Simulation summary

r²SCAN gives potassium thioantimonate (space group Cmc2₁, orthorhombic) a mean atomic volume of 29 Å³/atom. In the lab, it shows a volume of 29.12 Å³/atom (diffraction).

r²SCAN predicts that Ba₂ZnF₆ (space group I4/mmm, tetragonal) has a mean atomic volume of 15 Å³/atom.

r2SCAN+rVV10 gives RhTeCl (space group P63mc) a mean atomic volume of 23 Å³/atom.

r2SCAN+U gives KNiO₂ (space group P2₁2₁2₁, orthorhombic) a mean atomic volume of 15 Å³/atom.

r²SCAN gives LuNiPb (space group P-62m) a mean atomic volume of 20 Å³/atom.

HSE predicts that boron monosulfide (space group P3̄m1, trigonal) has a mean atomic volume of 16 Å³/atom.

GGA-PBE gives B11 TiAu a mean atomic volume of 17 Å³/atom. In experiments on TiAu (Pm-3m), the volume is 17.23 Å³/atom (diffraction).

r²SCAN predicts that Sr₂MnGaO₆ (space group Fm3̄m, cubic) has a mean atomic volume of 11 Å³/atom.

HSE predicts that praseodymium(III) oxide (space group R3̄c, rhombohedral) has a mean atomic volume of 17 Å³/atom. Experiment gives Pr2O3 (P321) a volume of 15.40 Å³/atom (diffraction).

r2SCAN+U predicts that Li3Cr2O5 (space group C2/m) has a mean atomic volume of 8 Å³/atom.

r2SCAN+rVV10 predicts that Tm₂Ge(TeO₆)(TeO₃)₂ (space group P3, trigonal) has a mean atomic volume of 15 Å³/atom.

r²SCAN predicts that ZrPtSi (space group Pnma) has a mean atomic volume of 16 Å³/atom. In experiments on it, the volume is 16.17 Å³/atom (295 K, diffraction).